Computed values

AlAs, (110) surface, thickness t = 22.3 Å; HSE06@PBE; ionization energy: 5.7 eV; vs experiment: AlAs (F-43m): ionisation energy = 6 eV
In2PAs (P3m1), (11-20) surface, 8.6 Å film; DFT (PBE); ionization energy: 5.2 eV
tetragonal ZrO2, (100) surface, thickness t = 10.8 Å; DFT (PBEsol) (remark: doubtful: the cells may differ in a second way, such as a distortion that only some of them made, so their differences needn't come from the stated change); ionization energy: 5.8 eV
orthorhombic CsPbBr3, (010) surface, thickness t = 4.5 Å; PBE+D3(BJ); ionization energy: 6.2 eV; vs experiment: CsPbBr3 (orthorhombic perovskite, Pnma): ionisation energy = 5.3 eV (polycrystalline film, measured in air, photoelectron spectroscopy in air)
InGa2P3 (Imm2), (010) surface, thickness t = 17.7 Å; revPBE; ionization energy: 5.2 eV
WS2 (P63/mmc), sheet, 2 layers; PBE+D3(BJ); ionization energy: 5.3 eV; vs experiment: WS2 (R3m): ionisation energy = 5.74 eV (film, 1 layer)
tetragonal HfO2, (100) surface, thickness t = 7.2 Å; HSE06@PBE; ionization energy: 7.1 eV
chalcopyrite AgGaS2, (110) surface, thickness t = 6.0 Å; HSE06@PBE; ionization energy: 6.8 eV
orthorhombic LaScO3, (001) surface, thickness t = 11.3 Å; r²SCAN+D3(BJ)-ATM; ionization energy: 5.8 eV
Si (C2/m), (001) surface, 14.1 Å layer with hydrogen surface passivation; TPSS; ionization energy: 4.9 eV
BiSbTe3, sheet; DFT (LDA); ionization energy: 5.4 eV
As2S3 (P2_1/c), sheet, 1-layer; r²SCAN+rVV10; ionization energy: 6.0 eV
β-Si3N4, (0001) surface, thickness t = 5.9 Å; HSE06@PBE; ionization energy: 7.0 eV
GeBi2Te4 (R-3m), sheet, thickness of 2 layers; DFT (LDA); ionization energy: 5.1 eV
MgCdZnTe3 (P6_3mc), (10-10) surface, thickness t = 7.7 Å; DFT (LDA); ionization energy: 5.6 eV
WSeTe, sheet; DFT (PBEsol); ionization energy: 4.9 eV
NaZnSb, (100) film, about 9 Å thick; DFT (PBEsol); ionization energy: 3.5 eV
CaCdF4 (C2/m), (100) surface, thickness t = 6.2 Å; DFT (PBEsol); ionization energy: 8.0 eV
YAlO3, (11-20) film, thickness ≈ 11 Å, indices referred to the ordered cell; DFT (LDA); ionization energy: 6.7 eV
ordered W0.5Mo0.5Se2 (Pmmn), sheet, thickness of 5 layers; DFT (PBE); ionization energy: 4.9 eV
In4NAs3 (R3m), (11-20) surface, 6.1 Å film; DFT (LDA); ionization energy: 5.1 eV
ScGaO3 (R3c), (11-20) surface, 7.7 Å film; DFT (r2SCAN); ionization energy: 7.0 eV
rutile GeO2 (P4_2/mnm), (101) surface, thickness t = 4.8 Å; DFT (LDA); ionization energy: 8.3 eV
Si3H, sheet; hybrid DFT (HSE06); ionization energy: 5.2 eV
LiO4Br, Se substituting for Br in a sheet, 1 in 4; DFT (PBEsol); ionization energy: 8.4 eV
ordered Ga0.5Al0.5N, (11-20) film, thickness t ≈ 8 Å; DFT (r2SCAN); ionization energy: 5.9 eV
LiScO2 (P4_12_12), (001) surface, thickness t = 4.9 Å; hybrid DFT (HSE06); ionization energy: 5.7 eV
ordered GaP0.5Sb0.5 (Pmn2_1), (100) surface, thickness t = 4.1 Å; DFT (PBE); ionization energy: 5.3 eV
Mg2SnS3 (P-3m1), (10-10) surface, thickness t = 16.4 Å; WC; ionization energy: 3.9 eV
InSb, (110) surface, thickness t = 11.5 Å; HSE06+D3(BJ); ionization energy: 4.9 eV; vs experiment: ionisation energy = 4.77 eV (single crystal, (110) face, 300 K, p-type, 5e14 cm-3, photoelectric emission)
KYS2 (R-3m), (11-20) surface, 6.1 Å film; DFT (r2SCAN); ionization energy: 4.5 eV
Bi3SbTe6 (Cm), sheet, thickness of 3 layers; HSE06@PBE (remark: doubtful); ionization energy: 5.0 eV